Mg2HgS2Te [Imm2]; GGA-PBEsol; mean atomic volume 26.3 Å³ per atom
UAu₂Si₂ [I4/mmm]; MACE-MPA-0 (machine-learned potential); ΔH_f -0.23 eV per atom
TaRhAu [I4mm], -3.6% biaxial strain in the (001) plane; TPSS; N(E) within ~0.2 eV of E_F 0.671 states/eV per atom; average Fermi velocity 3.527 10⁵ m/s
post-aragonite calcium carbonate; HSE06 hybrid DFT; mean atomic volume 10.8 Å³ per atom; vs expt.: CaCO3 (R-3c): volume 12.25 Å³/atom (295 K, diffraction)
borazine (BNH₂), 2 GPa; non-SCC DFTB+LJ (tight binding) (remark: doubtful); orientationally averaged effective hole mass (harmonic average) 7.239 m0
Cd₃PbS₃Se [P4/mmm]; TM; N(E) within ~0.2 eV of E_F 0.130 states/eV per atom
BaLaTi₂O₆ [P4/mmm], 15 GPa; SCAN; N(E) within ~0.2 eV of E_F 0.246 states/eV per atom
cubic Laves phase HfW₂; r²SCAN+rVV10; mean atomic volume 18.1 Å³ per atom; vs expt.: volume 18.16 Å³/atom (diffraction)